First-principles data

At the PBEsol level, the (110) surface of RuIr (P4/mmm) (5.7 Å film) shows a work function of 5.38 eV.
At the LDA level, a (11-20) thin film of CoNiGeSi₃ (about 8 Å thick, with Pd for the outermost Co) shows a work function of 4.81 eV.
At the BLYP level, the (11-20) surface of Pb4SnS2Te3 (R-3m) (6.6 Å film) shows a work function of 3.74 eV.
At the PBE level, the TiMoN₂ (11-20) surface (P-6m2) (4.3 Å film) shows a work function of 3.58 eV.
According to PBEsol, the V₂CN (110) surface (P4/mmm) (10.3 Å film) has a work function of 4.22 eV.
At the PBEsol level, the (11-20) surface of CoPd (P-6m2) (5.3 Å film) shows a work function of 4.67 eV.
According to PBEsol, the C49 HfSi₂ (001) surface (3.6 Å film) has a work function of 4.36 eV. Experiment gives HfSi2 (Cmcm) a work function of 4.51 eV (298 K).
According to LDA, a sheet of Zr2Sn2Se5S3 (remark: doubtful) has a work function of 6.26 eV.
At the r²SCAN level, the (001) surface plane of rammelsbergite (NiAs₂) (7.1 Å film) shows a work function of 5.00 eV.
According to PBEsol, the Cr₂SbTe (11-20) surface (P-6m2) (8.0 Å film) has a work function of 4.46 eV.
According to LDA, a (11-20) thin film of MgAl (about 9 Å thick ({110} on the underlying cubic axes), with In for the outermost Mg) has a work function of 4.31 eV.
According to PBEsol, a neutral Te-on-Se antisite (site 3 of 5) in a sheet of Hf2ZrSe5Te (27-atom cell) (remark: doubtful) has a work function of 5.00 eV.
According to PBEsol, the MnTe (110) surface (Fm-3m) (3.9 Å film) (remark: not the ground state) has a work function of 4.35 eV. In the lab, MnTe (P63mc) shows a work function of 4.2 eV (film, UPS).
At the PBE level, the CrAu₄ (110) surface (I4/m) (13.8 Å film) shows a work function of 4.91 eV.
According to r²SCAN, the ZnAg₃ (0001) surface (P6₃/mmc) (9.3 Å film) (remark: doubtful) has a work function of 4.58 eV.
At the PBEsol level, the Heusler NbNi₂Al (110) surface (8.4 Å film) shows a work function of 4.36 eV.
At the r²SCAN level, the (110) surface of Co2AgCu (P4mm) (7.6 Å film) shows a work function of 4.50 eV.
According to PBE, the InSb (100) surface (Imm2) (8.4 Å film) has a work function of 4.38 eV. As measured, InSb (zinc blende, F-43m) has a work function of 4.77 eV.
At the PBEsol level, the (11-20) surface of Mn2BiAs (P-6m2) (3.8 Å film) shows a work function of 4.38 eV.
At the optB88-vdW level, the ordered ZrSi₀.₅Ge₀.₅ (010) surface (Pmn2₁) (7.0 Å film) shows a work function of 3.03 eV.
At the PBE level, the MoPt₂ (001) surface (Immm) (8.4 Å film) shows a work function of 5.39 eV.
According to HSE06, a sheet of graphite (C) (P63/mmc) (3 layers) has a work function of 4.35 eV. In experiments on C (bilayer graphene, P63/mmc), the work function is 4.69 eV (few layers, 2 layers, 300 K, scanning Kelvin probe microscopy).
At the PBEsol level, the ordered Ta₀.₅Nb₀.₅C (11-20) surface (P-6m2) (6.1 Å film) shows a work function of 3.49 eV.
At the r2SCAN+rVV10 level, the (001) surface of B20 NiSi (P213) (11.2 Å film) shows a work function of 4.83 eV. When NiSi (Pnma) is measured, the work function is 4.82 eV.